Calculated properties

When In1 Li1 O2 (space group P4/mmm) (initial symmetry P4mm) is calculated with PBEsol, the energy of formation is -1.44 eV per atom.

When SnSi3Ge4 (space group P3m1) is calculated with SevenNet-0 (machine-learned potential), the energy of formation is 0.03 eV per atom.

When Co1 Cu1 Pt1 (space group P3m1) is calculated with PET-OMat-S (machine-learned potential), the energy of formation is 0.01 eV per atom.

When Co9 La1 Mg2 (space group R$\bar{3}$m) is calculated with PET-OMat-S (machine-learned potential), the elastic constant C44 is 42.87 GPa, the Poisson's ratio (Hill average) is 0.340, the longitudinal speed of sound in a polycrystal is 4.780 km/s, the transverse speed of sound in a polycrystal is 2.354 km/s and the elastic Debye temperature is 327.4 K.

When Pt1 S4 Sn1 (space group P2/m) is calculated with TASK, the hole mass (harmonic mean over directions) is 0.584 m_e.

We ran PET-OMat-S (machine-learned potential) on Ge2 Sc2 Se2 Te3 (space group Cm) and found that its lowest optical phonon at the zone centre (negative if imaginary) is -59.40 cm⁻¹.

We ran LDA on Si11 Sn1 (space group P3m1) ((0001) biaxial strain, ε = -2.25%) and found that its density of states within about 0.4 eV of the Fermi level is 0.090 states/eV per atom.

We ran LDA on B2 CoAl (P = 5 GPa) and found that its volume is 10.7 Å³ per atom.

We ran LDA on BP (space group Fmm2) and found that its volume is 16.0 Å³ per atom. When BP (F-43m) is measured, the volume is 11.77 Å³/atom (diffraction).

We ran PBEsol on Ag2 Co7 Sn3 (space group P3m1) and found that its volume is 13.9 Å³ per atom.

We ran PBEsol on LaAg3Si2 (space group P6/mmm) and found that its energy of formation is -0.19 eV per atom.

When NaTl-type LiCd is calculated with LDA, the lowest optical phonon at the zone centre (negative if imaginary) is 142.3 cm⁻¹.

We ran WC on a 2D sheet of Hf1 S4 Sn1 and found that its electron affinity is 6.28 eV.

When Al8 Cu1 Mo2 Ni1 (space group P4/mmm) ((100) biaxial strain, ε = -2.4%) is calculated with EAM (force field), the energy relative to the unstrained cell is 1.131 meV/atom and the mean in-plane stress, positive in tension is -0.484 GPa.

When NiSc (space group Pm-3m) is calculated with LDA, the density of states within about 0.2 eV of the Fermi level is 0.620 states/eV per atom and the mean Fermi velocity is 6.287 10⁵ m/s.

We ran revPBE+D3 on Al2 As1 P1 (space group P$\bar{4}$m2) and found that its calculated band gap is 1.55 eV.

We ran r²SCAN on C3 Ge1 Sn2 (space group P3m1) (P = 6 GPa) and found that its density of states within about 0.2 eV of the Fermi level is 0.237 states/eV per atom.

When Cu1 O2 (space group Fd$\bar{3}$m) is calculated with PBE, the net moment is 0.33 μB per atom.

We ran PBE on CaCu5-type LaCo5 (space group P6/mmm) (+1.5% biaxial strain in the (0001) plane, other dimensions held) and found that its mean distance to the nearest neighbour is 2.549 Å, its shortest distance from Co to its first shell of neighbours is 2.468 Å and its longest distance from Co to its first shell of neighbours is 2.556 Å.

When Ag1 Bi1 Cl4 (space group C2/m) is calculated with PBE+D3(BJ), the mean electron mass is 0.78 electron masses.

When La2 Lu1 O6 Y1 (space group Pm) ([100] axis strained uniaxially by +3%) is calculated with MACE-MPA-0 (machine-learned potential), the volume is 15.1 Å³ per atom.

We ran PBEsol on FeCo3Pd2 (space group P3m1) (remark: doubtful) and found that its net moment is 1.37 μB per atom.

We ran PBE on a 2D sheet of Se3 Sn1 Te1 Ti1 and found that its density of states within about 0.2 eV of the Fermi level is 0.273 states/eV per atom.

When H1 Li1 (space group Fm$\bar{3}$m) is calculated with GW (G0W0@PBE), the calculated band gap is 4.91 eV.

We ran r²SCAN on Ga1 Mn1 O5 Ta1 (space group C2/c) and found that its net moment is 0.00 μB per atom.

When Fe6PtCu (space group P4/mmm) is calculated with vdW-DF-cx, the net moment is 1.90 μB per atom.

We ran r²SCAN on a 2D sheet of Mo1 S4 Ta1 (in-plane ε$_{xx}$ = ε$_{yy}$ = +3%) and found that its work function is 6.17 eV.

We ran BLYP on Cr1 Mo1 N2 (space group P$\bar{3}$m1) ([1$\bar{1}$00] axis strained uniaxially by +0.75%) and found that its volume is 9.6 Å³ per atom.

When Sn2CS2 (space group I4/mmm) is calculated with PBE+D3(BJ), the density of states within about 0.2 eV of the Fermi level is 0.282 states/eV per atom.

We ran MACE-MPA-0+D3(BJ) (machine-learned potential) on Hf1 O8 Ti2 Zr1 (space group Pm) ([001] axis strained uniaxially by -1%) and found that its energy relative to the unstrained cell is 0.239 meV/atom and its uniaxial stress, positive in tension is -0.393 GPa.

When MgZnO2 (space group Pmmn) (+3.6% uniaxial strain along [001]) is calculated with PBE, the mean electron mass is 0.25 electron masses.

When CdBe5Se6 (space group P3m1) is calculated with HSE06@PBE, the calculated smallest direct gap is 2.384 eV.